Computed values

Formula	Space group	System	Theory	Remark	Result	experimental value
tetragonal lithium metaborate	-	(001)-plane biaxial strain: +1.5%	HSE06@PBE	-	theoretical smallest direct gap 9.330 eV	unstrained LiBO2 (P21/c): optical gap 7.56 eV (vacuum-UV transmission cutoff)
cubic barium (Ba)	Im-3m	at 1.5 GPa	GGA-PBEsol	-	volume 51.0 Å³ per atom	Ba (Im-3m) at ambient pressure: volume 62.50 Å³/atom (5 K, diffraction)
trigonal YGaN2 (yttrium gallium nitride)	P3m1	(11-20)-plane biaxial strain: -1.5%	LDA	-	mean electron effective mass 0.15 electron masses	-
trigonal InGaAlP3 (indium gallium aluminum phosphide)	P3m1	-	GGA-PBEsol	doubtful	mean electronic relative permittivity 10.02; mean lattice thermal conductivity at 300 K 32.24 W/(m K); lattice thermal conductivity across the c axis at 300 K 36.95 W/(m K); lattice thermal conductivity along the c axis at 300 K 22.80 W/(m K); mean lattice thermal conductivity at 300 K with a single isotope of each element 32.78 W/(m K); long-wavelength refractive index (mean over directions) 3.166	-
rhombohedral ordered AlP0.5As0.5	R3m	-	r²SCAN+D4	doubtful: it includes the strain energy of another functional's geometry	formation energy -0.66 eV per atom	-
matlockite-type BaFCl	P4/nmm	-	GGA-PBEsol	-	shear modulus (Hill average) 20.34 GPa; Young's modulus (Hill average) 53.44 GPa; elastic constant C11 77.48 GPa; elastic constant C12 26.93 GPa; elastic constant C13 38.39 GPa	C11 71.9 GPa (sound velocities), C12 28.2 GPa (sound velocities), C13 31.9 GPa (sound velocities)
beta-mercury sulfide	-	-	GGA-PBEsol	-	shear modulus (Hill average) 15.55 GPa; Young's modulus (Hill average) 42.95 GPa; elastic constant C11 70.88 GPa; elastic constant C12 54.82 GPa; elastic constant C44 24.16 GPa; Poisson's ratio (Hill average) 0.381	C11 81.3 GPa (β, 300 K), C12 62.2 GPa (β, 300 K), C44 26.4 GPa (β, 300 K)
SnSi3	P3m1	on the lattice of GeSi3	GGA-PBEsol	-	mean distance to the nearest neighbour 2.325 Å; mean distance from the Sn site to its 4 nearest neighbours 2.452 Å	-
3C-SiC	F-43m	at 10 GPa	GGA-PBEsol	-	Poisson's ratio (Hill average) 0.198; longitudinal speed of sound in a polycrystal 12.44 km/s; transverse speed of sound in a polycrystal 7.629 km/s; elastic Debye temperature 1167 K	SiC (3C, F-43m) at ambient pressure: Debye temperature 1200 K (300 K); SiC (cubic, F-43m) at ambient pressure: longitudinal speed of sound 11.2 km/s; SiC (phase not stated) at ambient pressure: transverse speed of sound 7.54 km/s (ceramic, armour-grade tile, density 3.152 g/cm3, ultrasonic); SiC (β, cubic, F-43m) at ambient pressure: Poisson's ratio 0.16 (polycrystal, chemical vapor deposited)
diamond (carbon)	-	at 6 GPa	HSE06@PBE	-	theoretical band gap 5.31 eV	C (diamond, Fd-3m) at ambient pressure: band gap 5.5 eV (bulk)
trigonal ordered ZnS0.5Se0.5	P3m1	(0001)-plane biaxial strain: +1.6%	HSE06@PBE	-	theoretical smallest direct gap 2.613 eV	-
alpha-tin	Fd-3m	uniaxial strain ∥ [111]: +1%	r²SCAN	-	theoretical band gap 0.00 eV	unstrained Sn (Fd-3m): band gap 0 eV (at an unstated temperature)